[r2SCAN+rVV10] MnPSe₃ (R3̄): largest sphere-integrated spin magnetisation = 4.38 Bohr magnetons [expt.: ordered moment = 4.666 μB (layered rhombohedral, powder, for Mn, 15 K, neutron magnetic PDF)]
[r2SCAN] CrNiSb₂ (P3̄m1): largest sphere-integrated spin magnetisation = 3.46 Bohr magnetons
[r2SCAN+U] FeH₂O₁₀P₃ (P2₁/c): largest sphere-integrated spin magnetisation = 4.05 Bohr magnetons, altermagnetic stabilisation energy, min E_other − min EAM = -1.4 meV per magnetic atom
[r2SCAN] B₄CeCo₄ (P4₂/nmc): largest sphere-integrated spin magnetisation = 0.83 Bohr magnetons, altermagnetic stabilisation energy, min E_other − min EAM = -72 meV per magnetic atom
[r2SCAN+rVV10] AgCrTe₂ (R3m): largest sphere-integrated spin magnetisation = 3.18 Bohr magnetons
[r2SCAN] Mn₃O₂Sb₂Sr₂ (I4/mmm): largest sphere-integrated spin magnetisation = 4.02 Bohr magnetons [expt.: ordered moment = 3.4 μB (for Mn, 4 K, neutron powder diffraction)]
[r2SCAN] CaAgF4 (I41/a): largest sphere-integrated spin magnetisation = 0.56 Bohr magnetons
[r2SCAN+U] BaBrMnO₂ (Cmcm): largest sphere-integrated spin magnetisation = 3.23 Bohr magnetons
[r2SCAN] Fe₃Pt₁₂Zn (P4/mmm): largest sphere-integrated spin magnetisation = 3.59 Bohr magnetons
[r2SCAN] CrNa₄S₈Y₃ (R3̄m): largest sphere-integrated spin magnetisation = 2.90 Bohr magnetons
[r2SCAN+U] NiAu2GaO4 (P-3m1): largest sphere-integrated spin magnetisation = 1.45 Bohr magnetons
[r2SCAN+U] CuF₅Pb (P1̄): largest sphere-integrated spin magnetisation = 0.77 Bohr magnetons
[r2SCAN+U] Ca₂CoO₆V (P2₁/m): largest sphere-integrated spin magnetisation = 2.91 Bohr magnetons, altermagnetic stabilisation energy, min E_other − min EAM = -19 meV per magnetic atom
[r2SCAN+U] double perovskite FeMn₂O₆Re: largest sphere-integrated spin magnetisation = 4.14 Bohr magnetons, average spin splitting in the highest 1 eV of occupied states = 0.072 eV, average spin splitting in the lowest 1 eV of unoccupied states = 0.045 eV, altermagnetic stabilisation energy, min E_other − min EAM = 2.8 meV per magnetic atom [expt.: ordered moment = 4.86 μB (for Fe, 1.5 K, neutron powder diffraction)]
[r2SCAN] MnMo₅Nb₆ (Immm): largest sphere-integrated spin magnetisation = 3.07 Bohr magnetons
[r2SCAN] MnAlP (Pnma): largest sphere-integrated spin magnetisation = 2.21 Bohr magnetons, altermagnetic stabilisation energy, min E_other − min EAM = -41 meV per magnetic atom
[r2SCAN] BCrPt (Cmcm): largest sphere-integrated spin magnetisation = 2.30 Bohr magnetons
[r2SCAN] Ni₆S₂Si (I4mm): largest sphere-integrated spin magnetisation = 0.37 Bohr magnetons
[r2SCAN] Mn₂Si₂Sr (I4/mmm): largest sphere-integrated spin magnetisation = 3.66 Bohr magnetons
[r2SCAN] CuMn₂Rh₉ (P4/mmm): largest sphere-integrated spin magnetisation = 3.67 Bohr magnetons
[r2SCAN] Fe₃Y₂ (Cmce): largest sphere-integrated spin magnetisation = 2.55 Bohr magnetons, altermagnetic stabilisation energy, min E_other − min EAM = -114 meV per magnetic atom
[r2SCAN+U+rVV10] Al₂Br₄I₄Mn (C2/m): largest sphere-integrated spin magnetisation = 4.59 Bohr magnetons
[r2SCAN] MnP₂RuY (I4̄m2): largest sphere-integrated spin magnetisation = 3.09 Bohr magnetons
[r2SCAN] Cr2MnSi (Immm): largest sphere-integrated spin magnetisation = 1.53 Bohr magnetons
[r2SCAN+U+rVV10] Mn2F7 (P-1): largest sphere-integrated spin magnetisation = 3.11 Bohr magnetons
[r2SCAN] AgAsO₆V (C2/c): largest sphere-integrated spin magnetisation = 0.43 Bohr magnetons, altermagnetic stabilisation energy, min E_other − min EAM = -10 meV per magnetic atom
[r2SCAN] F₆IrRbTl (P3̄1c): largest sphere-integrated spin magnetisation = 0.51 Bohr magnetons
[r2SCAN] FeIrTaZn (F4̄3m): largest sphere-integrated spin magnetisation = 2.37 Bohr magnetons
[r2SCAN] FeGe₂Ni₈ (Immm): largest sphere-integrated spin magnetisation = 3.19 Bohr magnetons
[r2SCAN+U] As₂CuO₇Sr (P2₁/c): largest sphere-integrated spin magnetisation = 0.73 Bohr magnetons, altermagnetic stabilisation energy, min E_other − min EAM = -0.2 meV per magnetic atom
[r2SCAN] CCoGa₂Ta₃ (Fd3̄m): largest sphere-integrated spin magnetisation = 0.36 Bohr magnetons, average spin splitting in the highest 1 eV of occupied states = 0.048 eV, average spin splitting in the lowest 1 eV of unoccupied states = 0.032 eV, max. current spin polarization P_max = 11 %, altermagnetic stabilisation energy, min E_other − min EAM = -0.6 meV per magnetic atom
[r2SCAN] Ca₂O₈Tc₃ (C2/m): largest sphere-integrated spin magnetisation = 1.71 Bohr magnetons